Computed values

| compound | symmetry | case | measured | theory | result |
|---|---|---|---|---|---|
| fluorite-type SnO2 | Fm-3m | - | SnO2 (P42/mnm): volume 11.92 Å³/atom (diffraction) | optB88-vdW+U | volume 11.3 Å³ per atom |
| monoclinic zirconium hafnium titanium silicide (Zr2HfTiSi4) | P2_1 | 2 + 2 superlattice | - | DFT-PBEsol | energy of formation -0.93 eV per atom |
| tetragonal intermetallic Ta5VPd2 | P-4m2 | - | - | DFT-PBEsol | density of states within about 0.4 eV of the Fermi level 1.075 states/eV per atom; spin polarisation near the Fermi level 2.14 %; largest spin moment on one atom 0.206 μB |
| D03 Fe3Ga | - | - | ordered moment 1.7 μB (for Fe) | WC | density of states within about 0.4 eV of the Fermi level 1.004 states/eV per atom; spin polarisation near the Fermi level -25.51 %; largest spin moment on one atom 2.357 μB |
| hexagonal intermetallic NbNi3 | P6_3/mmc | - | NbNi3 (Pmmn): volume 12.44 Å³/atom (diffraction) | DFT-PBEsol | volume 11.9 Å³ per atom |
| cubic SiSn | F-43m | - | - | vdW-DF-C09 | volume 27.6 Å³ per atom |
| rhombohedral NbSeS | R3m | 4 + 4 superlattice | - | r2SCAN+D3(BJ) | density of states within about 0.4 eV of the Fermi level 0.704 states/eV per atom; shear modulus (Hill average) 28.31 GPa; Young's modulus (Hill average) 71.47 GPa; elastic constant C11 170.5 GPa; elastic constant C12 60.36 GPa; elastic constant C13 9.05 GPa |
| tetragonal nickel platinum silicide (NiPtSi) | P4/nmm | - | - | DFT-PBEsol | density of states within about 0.4 eV of the Fermi level 0.174 states/eV per atom |